compound	symmetry	case	theory	remark	highest-frequency Γ mode without LO–TO splitting [cm⁻¹]	expt.
1T-TaS2	P-3m1	-	PBE+D3(BJ)	without LO-TO splitting	376	TaS2 (2H, P63/mmc): highest zone-centre phonon = 404 cm⁻¹ (single crystal, 300 K, Raman spectroscopy)
SnSi3Ge4	Pmm2	-1% biaxial strain in the (001) plane	PET-OMat-S (machine-learned potential)	without LO-TO splitting	396	-
MgNb2Se6	P42/mnm	-	SevenNet-0 (machine-learned potential)	without LO-TO splitting	246	-
Na4H3F	P4/mmm, no. 123	+0.75% shear strain between [110] and [001]	PBEsol	without LO-TO splitting	895	-
TaSiC2	P63mc, no. 186	-	SevenNet-0 (machine-learned potential)	doubtful: it relaxed to a cell whose proportions differ from the given one's by over 8%; without LO-TO splitting	758	-
alpha-Ta2C	-	-	PBEsol	without LO-TO splitting	666	-
Ti4Al2CP	P-3m1, no. 164	-	MACE-MPA-0 (machine-learned potential)	without LO-TO splitting	509	-
Mn5Co4Pd	P4/m, no. 83	-	MACE-MPA-0 (machine-learned potential)	without LO-TO splitting	270	-
SiC7	P-43m, no. 215	+1.6% biaxial strain in the (001) plane	GFN1-xTB (tight binding)	without LO-TO splitting	1199	-
RuCuNi	I4mm, no. 107	-	PET-OMat-S (machine-learned potential)	without LO-TO splitting	254	-
LiPdGa6	P4/mmm	-	MACE-MPA-0 (machine-learned potential)	doubtful: it relaxed to a cell whose proportions differ from the given one's by over 8%; without LO-TO splitting	229	-
tetragonal SrRuO3	I4/mcm, no. 140	-	MACE-MPA-0 (machine-learned potential)	without LO-TO splitting	594	-
Au2AgGe	P-6m2, no. 187	-	PET-OMat-S (machine-learned potential)	without LO-TO splitting	148	-
TaSTe	P-6m2, no. 187	-	rVV10	without LO-TO splitting	364	-
Mg3Hg3Zn2S8	C2/m, no. 12	-	MACE-MPA-0+D3(BJ) (machine-learned potential)	without LO-TO splitting	378	-
LaInSc2O6	R32, no. 155	-	MACE-MPA-0 (machine-learned potential)	without LO-TO splitting	640	-
RuFe	Cm, no. 8	-	MACE-MPA-0 (machine-learned potential)	without LO-TO splitting	208	-
GeBiSbTe4	C2/m, no. 12	-	PET-OMat-S (machine-learned potential)	without LO-TO splitting	168	-
La2ScYO6	P4/mmm	-	MACE-MPA-0 (machine-learned potential)	without LO-TO splitting	754	-
HfNb2CN2	P3m1, no. 156	-	MACE-MPA-0 (machine-learned potential)	without LO-TO splitting	569	-
In3Al4P4As3	R3m, no. 160	-	MACE-MPA-0 (machine-learned potential)	without LO-TO splitting	416	-
rock-salt InTe	-	at 2 GPa	PBE+D3	without LO-TO splitting	92	-
FeCoB	Ima2, no. 46	-	MACE-MPA-0 (machine-learned potential)	without LO-TO splitting	510	-
Fe2PI	R-3m, no. 166	-	PET-OMat-S (machine-learned potential)	without LO-TO splitting	385	-
SnGeSeTe	Pmm2, no. 25	-	PBEsol	without LO-TO splitting	160	-
MgI2	R-3m, no. 166	-	vdW-DF	without LO-TO splitting	271	-
Sr2ScNbO6	Pmm2, no. 25	-	PBEsol	without LO-TO splitting	782	-
WMo2	P-3m1, no. 164	+1.5% uniaxial strain along [0001]	PET-OMat-S (machine-learned potential)	without LO-TO splitting	232	-
ZrSe2	P-3m1, no. 164	-2% uniaxial strain along [1-100]	PBE+D3(BJ)	without LO-TO splitting	254	-
Eu3STe2	P-3m1, no. 164	-	SevenNet-l3i5 (machine-learned potential)	without LO-TO splitting	167	-
Nb2SeC	Imm2, no. 44	-	SevenNet-0 (machine-learned potential)	doubtful: it relaxed to a cell whose proportions differ from the given one's by over 8%; without LO-TO splitting	475	-
SrZrO3	Pm-3m, no. 221	on the lattice of SrTiO3	PBEsol	without LO-TO splitting	836	-